Simulation summary

Calculations on wurtzite AlN [P63mc] with GGA-PBEsol yield a lattice parameter along the a axis of 3.121 angstrom, a unit-cell parameter c of 4.996 angstrom, a mass density of 3.231 g cm⁻³, an average nearest-neighbor distance ⟨d_NN⟩ of 1.896 angstrom, a smallest first-neighbour distance of aluminum of 1.896 angstrom and a longest Al bond length in the first coordination shell of 1.908 angstrom. When AlN (P63mc) is measured, a = 3.112 Å (wurtzite, 300 K) and the density is 3.26 g/cm³ (2H). With GGA-PBEsol, we obtain for fluorite-type scandium(II) hydride a room-temperature resistivity of 11 μΩ·cm. With HSE06@PBE, we obtain for CaMgGe2O6 [R-3] a calculated smallest direct gap of 5.735 eV. With GGA-PBEsol, we obtain for metacinnabar (mercuric sulfide) a bulk elastic modulus of 60 GPa. Measurements on HgS (cinnabar) find a bulk modulus of 19.4 GPa (isothermal, powder XRD). Calculations on cubic aluminium arsenide with PBEsol on HSE06 bands with spin–orbit coupling yield an electron mobility averaged over all directions at 300 K of 455.9 cm2/V·s, an electron mobility parallel to the applied stress at 300 K of 455.9 cm2/V·s, a μ_n (⊥ stress, avg., 300 K) of 455.9 cm2/V·s, a one-third of the trace of the hole mobility tensor at 300 K of 188.5 cm2/V·s, a μ_p (∥ stress, 300 K) of 188.5 cm2/V·s and a mean transverse hole mobility μ_h (⊥ loading axis, T = 300 K) of 188.5 cm2/V·s. Experimentally, it has an electron mobility of 280 cm²/(V s) (zincblende, 300 K) and a hole mobility of 105 cm²/(V s) (300 K). With GGA-PBEsol, we obtain for β-molybdenum monoboride (remark: without LO-TO splitting) a highest-frequency Γ mode without LO–TO splitting of 702 cm^-1. With GGA-PBEsol, we obtain for Ag (elemental silver) [Fm-3m] a DOS near E_F (about ±0.4 eV) of 0.301 states/eV per atom, a Hill shear modulus of 35.22 GPa, a polycrystalline Young's modulus (Hill) of 96.08 GPa, an elastic stiffness coefficient c11 of 142.3 GPa, an elastic stiffness coefficient c12 of 105.6 GPa and an elastic stiffness coefficient c44 of 54.40 GPa. In experiments on it, the shear modulus is 27 GPa (approximate), the Young's modulus is 81 GPa, the C11 is 124 GPa (fcc, 298 K), the C12 is 93 GPa (single crystal, 300 K) and the C44 is 46.1 GPa (A1, single crystal, 298 K, adiabatic). With PET-OMAD-S (machine-learned potential), we obtain for Sr2PI [R-3m] a bulk elastic modulus of 29 GPa. With GGA-PBE, we obtain for YTaO4 (yttrium orthotantalate) [I-4m2] a calculated smallest direct gap of 3.151 eV. When YTaO4 (C2/c) is measured, the band gap is 5.0 eV (transmittance). With HSE03, we obtain for AlBAs2 [R3m] a calculated bandgap energy of 0.9 eV. Calculations on Si2CSn [Fmm2] (+2% uniaxial deformation along [001]) with GGA-PBEsol yield a V/N of 19 Å³/atom. With PET-MAD-S 1.6 (machine-learned potential), we obtain for AlB2-type tantalum diboride (-3.6% uniaxial deformation along [11-20]) an energy difference ΔE with respect to the unstrained lattice of 17.10 meV atom⁻¹ and a σ (uniaxial, tension positive) of -16.78 GPa. Calculations on B2 ZnAu [Pm-3m] with GGA-PBEsol yield a V/N of 15 Å³/atom. In experiments on it, the volume is 15.58 Å³/atom (diffraction). Calculations on Zr2HfCN2 [I4/mmm] (on the lattice of Ti2HfCN2) with LDA yield a calculated bandgap energy of 0.0 eV. With PET-OMAD-S (machine-learned potential), we obtain for wurtzite zinc(II) sulfide [P63mc] (input structure: wurtzite (B4)) a V/N of 19 Å³/atom. In the lab, ZnS (P63mc) shows a volume of 19.81 Å³/atom (diffraction). Calculations on Cs2TeI6 [Fm-3m] with HSE06@PBE yield a calculated bandgap energy of 1.8 eV. As measured, it has an optical gap of 1.59 eV (approximate, UV-visible diffuse reflectance).